First-principles data

RPBE+D3 predicts that AlBN2 (P-4m2) (remark: doubtful) has an orientationally averaged effective hole mass (harmonic average) of 0.727 mₑ. r2SCAN+rVV10 gives ε-FeSi (P213) (+1% (111) biaxial strain) an E(ε) − E(0) of 3.472 meV per atom and an average in-plane normal stress (+ tensile, − compressive) of 5.268 GPa. GGA-PBE gives BiPd2Sb (P-6m2) an a-axis length of 4.220 angstrom, a cell length c of 5.784 angstrom, a calculated density of 10.12 g cm⁻³ and an average nearest-neighbor distance of 2.817 angstrom. r2SCAN+rVV10 gives OSn (P63mc) (remark: doubtful: it includes the strain energy of another functional's geometry) a formation energy per atom of -0.9 eV per atom. Experimentally, OSn (P4/nmm) has a formation enthalpy of -286.2 kJ/mol (298 K). GGA-PBEsol gives ordered In0.5Al0.5N (P3m1) (+1.5% uniaxial strain parallel to [0001]) a mean lateral strain ε_lat of -0.392 %. revPBE+D3(BJ) gives LuGaGe (Imma) a calculated bandgap of 0.0 eV. revPBE+D3(BJ) predicts that CaLi2MgO8P2 (P-3) (remark: doubtful: it includes the strain energy of another functional's geometry) has a formation energy per atom of -2.6 eV per atom. GGA-PBE gives CoSb2Ti5 (I4/mcm) (+3% biaxial strain in (100), no Poisson relaxation) a calculated bandgap of 0.0 eV. r2SCAN meta-GGA predicts that GeN4Si2 (P21/m) has an electron band mass of 0.42 mₑ. GGA-PBEsol gives AlN6Sc5 (C2/m) (+1% (001) biaxial strain) (remark: doubtful: the gap is so narrow that the bands may be crossed or inverted) a calculated bandgap of 0.0 eV. GGA-PBE gives BeLiP (P4/nmm) an elastic stiffness coefficient c33 of 114.4 GPa, an elastic stiffness coefficient c44 of 41.93 GPa, a Voigt-Reuss-Hill Poisson ratio ν_VRH of 0.220, a polycrystalline longitudinal elastic wave velocity vl of 7.778 km s⁻¹, a transverse sound velocity vt of the polycrystalline aggregate of 4.659 km s⁻¹ and a Debye temperature from elastic constants of 653.0 K. GGA-PBE gives Cu2FeGeS4 (Fmm2) a largest local spin magnetic moment μ_spin of 3.091 μB. Experiment gives Cu2FeGeS4 (I-42m) an ordered moment of 3.5 μB (for Fe, 4.2 K, powder neutron diffraction). PET-MAD-S 1.6 (machine-learned potential) gives Nb3Si4Zr (Pm) (remark: without LO-TO splitting) a maximum zone-center phonon frequency (no LO-TO splitting) of 450 cm^-1. DFT-LDA gives AlAuIN (R3m) (remark: doubtful: it relaxed to a cell whose proportions differ from the given one's by over 8%) a formation energy per atom of -0.5 eV per atom. AM05 predicts that FeTi (Pm-3m) (+3.6% (001) biaxial strain) (remark: without LO-TO splitting) has a maximum zone-center phonon frequency (no LO-TO splitting) of 224 cm^-1. GGA-PBEsol predicts that L21 MnNi2Si has a magnetic moment per atom of 0.9 μB per atom. MACE-MPA-0 (machine-learned potential) predicts that CuMn4NiO8 (F-43m) has a volume of 11 A^3/atom. PBE+D3 gives Pb3ZnSe4 (R-3m) (at 6 GPa) (remark: doubtful) an electronic DOS in a window of about ±0.2 eV centered on the Fermi energy of 0.029 states/eV per atom. GGA-PBE predicts that matlockite (ClFPb) (P4/nmm) has a calculated bandgap of 3.5 eV. In experiments on ClFPb (P4/nmm), the optical gap is 4.59 eV (single crystal, transmission edge). PBE+D3(BJ) gives TiPtSe4 (P-3m1) an electronic DOS in a window of about ±0.4 eV centered on the Fermi energy of 0.316 states/eV per atom. rev-vdW-DF2 gives Sn2SSe (Pmn21) (-1% uniaxial strain along [001]) an orientationally averaged effective hole mass (harmonic average) of 0.234 mₑ, an E(ε) − E(0) of 0.220 meV per atom and a uniaxial stress σ (positive in tension) of -0.250 GPa. SCAN gives As2CrRu (Pmc21) (at the lattice parameters of CrFeAs2) a magnetic moment per atom of 0.6 μB per atom. DFT-LDA gives YGa2AlP4 (Pm) an orientationally averaged effective hole mass (harmonic average) of 0.806 mₑ. GGA-PBE gives CoFe2Pt (Pmmm) an electronic DOS in a window of about ±0.2 eV centered on the Fermi energy of 1.049 states/eV per atom, a mean Fermi velocity ⟨vF⟩ of 2.998 10⁵ m/s, a spin polarization P close to the Fermi level of -55.15 % and a largest local spin magnetic moment μ_spin of 2.699 μB.